Compound; Symmetry; System; Method; Remark; Result; measured
tetragonal InAlP₂; I4̄2d, #122; r2SCAN-optimized structure; HISS; -; computed least direct gap 2.63 eV; In0.5Al0.5P (zincblende random alloy, F-43m): smallest direct gap = 2.6 eV (film, low-temperature optical absorption)
rhombohedral K₂Mg(CO₃)₂; R3̄m, #166; -; r²SCAN+D4; -; energy of formation -2.09 eV per atom; -
clausthalite (PbSe); -; -; PBE; -; energy of formation -0.56 eV per atom; formation enthalpy = -102.9 kJ/mol (298 K)
rock-salt MgO; -; -; PBEsol; of the electrons alone, at long wavelengths; "refractive index 1.80; birefringence 0.000"; refractive index = 1.715 (at 1529.52 nm, 296.45 K)
monoclinic LiYbW₂O₈; P2/c, #13; -; r²SCAN+rVV10, corrected for spin-orbit coupling; -; energy of formation -2.69 eV per atom; -
tetragonal Sc₂Co; I4/mcm, #140; -; MACE-MPA-0 (a learned potential that was trained on PBE), at its own relaxed structure and not DFT's; -; volume 18.2 Å³ per atom; volume = 19.04 Å³/atom (diffraction)
cubic K₂Te; Fm3̄m, #225; -; SCAN; -; volume 45.1 Å³ per atom; volume = 45.15 Å³/atom (diffraction)
sanbornite (BaSi₂O₅); -; -; r²SCAN+D4; -; static permittivity 7.5; static permittivity = 6.7 (polycrystal, 92% dense, Hakki-Coleman resonator)
spinel ZnFe₂O₄; -; -; PBE+D3; the highest of several; LO phonon at Γ 498 cm⁻¹; -
YbFe2O4; R-3m; -; optB88-vdW; -; computed band gap 0.00 eV; YbFe2O4 (R-3m): optical gap = 0.1 eV (approximate, linear extrapolation of absorption coefficient, ~50 nm film on YSZ (111), optical absorption edge extrapolation)
hcp Mg; P6₃/mmc, #194; -; r2SCAN; -; volume 22.4 Å³ per atom; volume = 23.24 Å³/atom (diffraction)
hexagonal PrNi₅; P6/mmm, #191; -; optB88-vdW; -; "longitudinal speed of sound 5.17 km/s; transverse speed of sound 2.69 km/s; Debye temperature 369 K"; Debye temperature = 334 K (calorimetric)
Cu6Sn5; C2/c; -; r2SCAN; -; bulk modulus 94 GPa; bulk modulus = 84.4 GPa (ultrasonic pulse-echo)
chalcopyrite CuInS₂; I4̄2d, #122; -; r²SCAN0; -; computed band gap 2.24 eV; band gap = 1.5 eV (chalcopyrite)
A15 V₃Ga; -; -; r²SCANh; in its own antiferromagnetic order; net moment 0.00 μB per atom; -
monoclinic GaTe; C2/m, #12; -; PBE; -; "lattice constant a 18.996 Å; lattice constant b 4.140 Å; lattice constant c 11.141 Å; cell angle β 109.45 degrees"; a = 17.404, b = 4.077, c = 10.456 Å (on the paper's own axes)